Simulation summary

1. monoclinic ordered Cd0.4Hg0.4Zn0.2S0.2Te0.8 (Cm): MACE-MPA-0 (machine-learned potential) atomic volume 33 Å^3/atom
2. NbAs (I41md): rev-vdW-DF2 atomic volume 18 Å^3/atom; vs experiment: volume 17.39 Å³/atom (diffraction)
3. rhombohedral Cd3BeTe3Se (R3m): MACE-MPA-0+D3(BJ) (machine-learned potential) atomic volume 30 Å^3/atom
4. Ba3NiO4 (R-3c): DFT (r2SCAN) atomic volume 18 Å^3/atom
5. monoclinic ordered Mg0.25Cd0.75S0.5Te0.25Se0.25 (Cm): MACE-MPA-0+D3(BJ) (machine-learned potential) atomic volume 28 Å^3/atom
6. hexagonal CuLaSb (P6_3/mmc): DFT (PBEsol) atomic volume 24 Å^3/atom
7. trigonal Sn2ZrS4Se2 (P3m1): rVV10 atomic volume 24 Å^3/atom
8. tetragonal magnesium germanium nitride (I-42d), external pressure of 3 GPa: PET-OMat-S (machine-learned potential) atomic volume 12 Å^3/atom
9. monoclinic Al2GaN2As (Cm): PET-MAD-S 1.6 (machine-learned potential) atomic volume 14 Å^3/atom
10. ZrTa2Ru6In3 (Cmmm): N12 atomic volume 16 Å^3/atom
11. Hf2TaSe3Te3 (P3m1): HSE06+D3(BJ) atomic volume 24 Å^3/atom
12. Ti2Al (P63/mmc): DFT (r2SCAN) atomic volume 16 Å^3/atom
13. tetragonal Ru2YP2 (I4/mmm): r2SCAN+rVV10 atomic volume 15 Å^3/atom
14. orthorhombic Zn3SSe2 (Immm): PET-OMat-S (machine-learned potential) atomic volume 19 Å^3/atom
15. rhombohedral ordered Ba0.5Sr0.5HfO3 (R3): DFT (r2SCAN) atomic volume 15 Å^3/atom
16. MgCu2SnTeSe3 (Cm): DFT (PBEsol) atomic volume 25 Å^3/atom
17. δ-Sb2Te, +0.8% strain applied along the [1-100] axis: vdW-DF atomic volume 37 Å^3/atom
18. AuLiCuPSe4 (I-4), +0.5% uniaxial strain along [001]: hybrid DFT (HSE06) atomic volume 22 Å^3/atom
19. wurtzite indium monoarsenide, -1.6% strain applied along the [0001] axis: DFT (r2SCAN) atomic volume 28 Å^3/atom; vs experiment: unstrained InAs (F-43m): volume 27.79 Å³/atom (diffraction)
20. Co6Zn3SiGe2 (Cmmm): DFT (r2SCAN) atomic volume 11 Å^3/atom
21. rhombohedral ordered Na0.5K0.5F (R-3m): PET-MAD-S 1.6 (machine-learned potential) atomic volume 15 Å^3/atom
22. rhombohedral Mo2Ta2Nb3 (R-3m): hybrid DFT (HSE06) atomic volume 17 Å^3/atom
23. tetragonal AuLuO (P4/nmm): DFT (r2SCAN) atomic volume 17 Å^3/atom
24. cubic ZnRuPtZr (F-43m): DFT (r2SCAN) atomic volume 16 Å^3/atom